Calculated properties

| Crystal | Symmetry | System | Functional | Remark | Result | expt. |
|---|---|---|---|---|---|---|
| BiAsO4 (bismuth orthoarsenate) | I4_1/amd | on the lattice of BiTaO4 | DFT-PBEsol | - | median energy of the optical transitions 5.920 eV | - |
| RbKCdO2 | I4mm | -3% biaxial strain in the (001) plane | MACE-MPA-0+D3(BJ) (machine-learned potential) | - | energy relative to the unstrained cell 6.293 meV/atom; mean in-plane stress, positive in tension -1.488 GPa | - |
| CuCNS | P6_3mc | -1.5% uniaxial strain along [11-20] | DFT (LDA) | - | computed band gap 2.19 eV | unstrained CuCNS (P63mc): band gap = 3.6 eV |
| SnTe3 | P4/mmm | - | DFT-r2SCAN | - | energy of formation -0.06 eV/atom | - |
| NbMo8 | I4/mmm | -1% biaxial strain in the (001) plane | DFT-r2SCAN | - | volume 15.7 Å³/atom | - |
| ZnS (zinc monosulfide) | P3m1 | at 2 GPa | DFT-HSE06 | - | lattice constant a 3.804 Å; lattice constant c 68.35 Å; density 4.156 g/cm³; mean distance to the nearest neighbour 2.329 Å; shortest distance from S to its first shell of neighbours 2.329 Å; longest distance from S to its first shell of neighbours 2.333 Å | ZnS (phase not stated) at ambient pressure: density = 4.1 g/cm³ (Ag-activated, small amount) |
| CrCu4 | I4/m | - | DFT-r2SCAN | doubtful: it includes the strain energy of another functional's geometry | energy of formation 0.13 eV/atom | - |
| C10H4Br2N4S4 | P2_1/c | at 1 GPa | DD-RSH-CAM | - | computed smallest direct gap 2.714 eV | - |
| InAlBAs3 | Pm | Pm order with 56% unlike pairs | DFT-r2SCAN | - | energy relative to the P3m1 order with 33% unlike pairs -48.53 meV/atom | - |
| rock-salt lanthanum monobismuthide | - | - | vdW-DF2 | - | volume 40.1 Å³/atom | - |
| LiNbO3-type ZnGeO3 | R3c | - | DFT-HSE06 | - | onset of strong absorption (10 per μm) 5.009 eV; reflectance at 589 nm 10.59 %; refractive index at 589 nm 1.965; extinction coefficient at 589 nm 0.000; refractive index at 193 nm 2.193; extinction coefficient at 193 nm 0.295 | - |
| ordered Sr0.25Ca0.75Au | P3m1 | - | DFT-PBEsol | - | elastic constant C33 18.97 GPa; elastic constant C44 9.98 GPa; Poisson's ratio (Hill average) 0.363; longitudinal speed of sound in a polycrystal 2.407 km/s; transverse speed of sound in a polycrystal 1.116 km/s; elastic Debye temperature 121.7 K | - |
| Ti3Ta2NbGe4 | Amm2 | -1% biaxial strain in the (001) plane | DFT-r2SCAN | - | volume 16.0 Å³/atom | - |
| ordered Mg0.5Zn0.5O | Pm | - | DFT (LDA) | - | energy relative to the Pna21 structure 0.73 meV/atom | - |
| Li2CrBr4 | C2/m | +0.8% biaxial strain in the (010) plane | vdW-DF-C09 | - | largest spin moment on one atom 3.703 μB | - |
| BaRh2Sn | P6_3/mmc | - | BLYP | - | density of states within about 0.2 eV of the Fermi level 0.662 states/eV per atom | - |
| Ga3Al3As2Sb4 | P3m1 | -1.6% biaxial strain in the (10-10) plane | DFT-PBEsol | - | energy relative to the unstrained cell 5.224 meV/atom; mean in-plane stress, positive in tension -1.922 GPa | - |
| VTe2 (vanadium(IV) telluride) | P-3m1 | - | r2SCAN+rVV10 | - | density of states within about 0.2 eV of the Fermi level 0.729 states/eV per atom; mean Fermi velocity 2.453 10⁵ m/s; spin polarisation near the Fermi level 73.39 %; largest spin moment on one atom 1.641 μB | - |
| V3Fe4 | I4/mmm | -1% biaxial strain in the (001) plane | DFT-PBEsol | doubtful | density of states within about 0.2 eV of the Fermi level 0.615 states/eV per atom; spin polarisation near the Fermi level 7.12 %; largest spin moment on one atom 1.998 μB; energy relative to the unstrained cell 2.632 meV/atom; mean in-plane stress, positive in tension -3.714 GPa | - |
| ordered MoTe1.75Se0.25 | Cm | -1.2% biaxial strain in the (100) plane | r2SCAN+rVV10 | doubtful | mean electron mass 0.51 m_e | - |
| MnCoZrSi2 | I-4m2 | - | MACE-MPA-0 (machine-learned potential) | - | elastic constant C44 107.5 GPa; Poisson's ratio (Hill average) 0.262; longitudinal speed of sound in a polycrystal 6.862 km/s; transverse speed of sound in a polycrystal 3.896 km/s; elastic Debye temperature 534.0 K | - |
| MgCd3Zn2Se6 | Cm | -0.5% biaxial strain in the (001) plane | DFT-r2SCAN | - | lattice constant a 15.53 Å; lattice constant b 4.174 Å; lattice constant c 10.08 Å; density 5.099 g/cm³; mean distance to the nearest neighbour 2.522 Å; shortest distance from Mg to its first shell of neighbours 2.546 Å | - |
| PdCuIn | P-6m2 | on the lattice of AgCuIn | r2SCAN+rVV10 | - | density of states within about 0.4 eV of the Fermi level 0.348 states/eV per atom | - |
| Eu4Sb2O | I4/mmm | +0.8% biaxial strain in the (001) plane | SevenNet-l3i5 (machine-learned potential) | - | volume 29.1 Å³/atom | - |